Ba2SrZrTi2O9 (P-3m1) was studied in MACE-MPA-0+D3(BJ) (machine-learned potential), where its shear modulus (Hill average) equals 99.86 GPa, its Young's modulus (Hill average) equals 249.9 GPa, its elastic constant C11 equals 303.9 GPa, its elastic constant C12 equals 100.6 GPa, its elastic constant C13 equals 99.53 GPa and its elastic constant C33 equals 299.9 GPa.
Within DFT (r2SCAN), Co_Fe (q = 0) (next to 2 Co and 10 Ni) in CoFe3Ni8 (Cmmm, orthorhombic) (supercell of 24 atoms) is found to have a density of states within about 0.4 eV of the Fermi level of 0.617 states/eV per atom, a spin polarisation near the Fermi level of -55.23 %, a net spin moment of the cell of 32.75 μB and a largest spin moment on one atom of 3.182 μB.
Measurements on SnO2 (P42/mnm) find an electron affinity of 4.8 eV. the cubic tin(IV) oxide(001) surface (Pa-3, cubic) (t_film = 5.1 Å) was studied in RPBE, where its electron affinity equals 5.9 eV.
When bulk ZrSiO4 (I41/amd) is measured, the band gap is 7.1 eV (estimate from synchrotron-excited luminescence spectra). A (100) slab of zirconium(IV) silicate (ZrSiO4) (I-4m2, tetragonal) (t_film = 9.3 Å) was studied in HSE06@PBE, where its calculated band gap equals 4.4 eV.
The (110) surface of Mn2NiAg (P4/mmm) (6.1 Å film) was studied in DFT (PBE), where its surface energy equals 1.3 J/m2.
Within DFT (PBE), the ordered Hf0.5Ti0.5Ge0.5Si1.5(100) surface (C2, monoclinic) (t_film = 8.7 Å) is found to have a calculated band gap of 0.0 eV.
Within DFT (PBEsol), the (11-20) surface of Pb2SSe (P3m1) (7.6 Å film) is found to have an ionization energy of 4.6 eV.
Be3S2Se3TeZn3 (P31m, trigonal) was studied in DFT (PBEsol), where its transverse speed of sound in a polycrystal equals 2.848 km/s and its elastic Debye temperature equals 351.5 K.
Fe6Ge3LiSi (R3m, rhombohedral) was studied in DFT (PBEsol), where its density of states within about 0.4 eV of the Fermi level equals 0.744 states/eV per atom, its spin polarisation near the Fermi level equals -54.35 %, its largest spin moment on one atom equals 1.574 μB and its energy of mixing from LiFe6Ge4 and LiFe6Si4 in the R-3m structure equals -2.321 meV/atom.
Within DFT (PBE), a (0001) film of Tl (about 14 Å thick) is found to have a work function of 3.5 eV.
the delafossite copper indium oxide(11-20) surface (R-3m, rhombohedral) (t_film = 5.0 Å) was studied in vdW-DF-cx, where its calculated smallest direct gap equals 0.311 eV.
Within PET-MAD-S 1.6+D3(BJ) (machine-learned potential), HfSi2N4 (P21/m) is found to have a volume of 12 Å³/atom.
A neutral Hf-on-Si antisite (next to 6 Hf and 2 Si) in C49 HfSi2 (Cmcm) (30-atom cell, Si-rich) was studied in DFT (PBEsol), where its formation energy equals 3.3 eV.
Within PET-OMat-S (machine-learned potential), the Co2PtSi6(001) surface (Immm, orthorhombic) (t_film = 22.8 Å) is found to have a surface energy of 1.6 J/m2.
In2ScAlO6 (R3) was studied in MACE-MPA-0 (machine-learned potential), where its elastic constant C44 equals 78.67 GPa, its highest zone-centre vibration of the computed cell equals 627.8 cm⁻¹, its Poisson's ratio (Hill average) equals 0.295, its longitudinal speed of sound in a polycrystal equals 6.980 km/s, its transverse speed of sound in a polycrystal equals 3.767 km/s and its elastic Debye temperature equals 553.0 K.
A two-dimensional (2D) nanosheet of CuO2Sn (P4mm, tetragonal) (number of layers: 2) was studied in PBE+D3(BJ), where its mean distance to the nearest neighbour equals 2.025 Å, its height between the outermost atoms equals 5.917 Å and its mean spacing of the layers equals 4.355 Å.
Within MACE-MPA-0+D3(BJ) (machine-learned potential), the BiGaO3(001) surface (C2/m, monoclinic) (t_film = 20.7 Å) is found to have a surface energy of 0.7 J/m2.
C5Hf2NbTa2 (Imm2, orthorhombic) was studied in DFT (PBEsol), where its formation energy equals -0.8 eV/atom.
the ordered NbAs0.5P0.5(100) surface (Imm2, orthorhombic) (t_film = 10.2 Å) was studied in DFT (PBE), where its surface energy equals 2.4 J/m2.
Sc2GaN3 (Immm) was studied in DFT (r2SCAN), where its calculated band gap equals 1.3 eV.
Within r2SCAN+rVV10, NSeTa (P2_1/c, monoclinic) is found to have a density of states within about 0.4 eV of the Fermi level of 0.110 states/eV per atom.
Within DFT (PBEsol), the (001) surface of Ti3Nb2N5 (Immm) (22.8 Å film) is found to have a density of states within about 0.2 eV of the Fermi level of 0.457 states/eV per atom.
Within DFT (PBEsol), ordered W0.5Mo0.5Si2 (C2/m, monoclinic) is found to have a lattice constant a of 8.447 Å, a lattice constant b of 3.196 Å, a lattice constant c of 6.392 Å, a density of 8.152 g/cm³, a mean distance to the nearest neighbour of 2.591 Å and a β of the conventional cell of 112.2 °.
Within DFT (PBE), Zn_Cd in Al2CdHfO6 (P-3m1, trigonal) (1 out of 4) is found to have a substitution energy of -0.4 eV.